DFT results

At the LDA level, WRh7 (space group Fm-3m) (remark: doubtful: it includes the strain energy of another functional's geometry) shows an E_form of -0.10 eV atom⁻¹.
According to HSE06, LaGaO3 (space group Imma) has an average volume per atom of 11.8 Å3/atom. Experimentally, LaGaO3 (Pnma) has a volume of 11.78 Å³/atom (diffraction).
According to r2SCAN, Tl2NbO3F (space group I4mm, No. 107) (-1.5% [100] uniaxial strain, lateral dimensions fixed) (remark: doubtful) has a harmonic mean of the directional hole effective masses of 1.667 mₑ.
According to PBEsol, ordered Mg0.4Hg0.6S (space group I-4m2, No. 119) (remark: without LO-TO splitting) has a maximum zone-center phonon frequency (no LO-TO splitting) of 364 cm-1.
At the r2SCAN level, Pb8S5SeTe2 (space group P2/m) shows an E_form of -0.61 eV atom⁻¹.
At the HSE06 level, niobium tetrachloride (space group C2/m, No. 12) shows a calculated band gap Eg of 2.04 eV.
At the PBEsol level, BaCdSeTe (space group R3m, No. 160) shows an average volume per atom of 31.0 Å3/atom.
At the RS-DDH level, C10H16O5 (space group P1, No. 1) (at 0.5 gigapascals) shows a calculated direct band gap of 9.360 eV.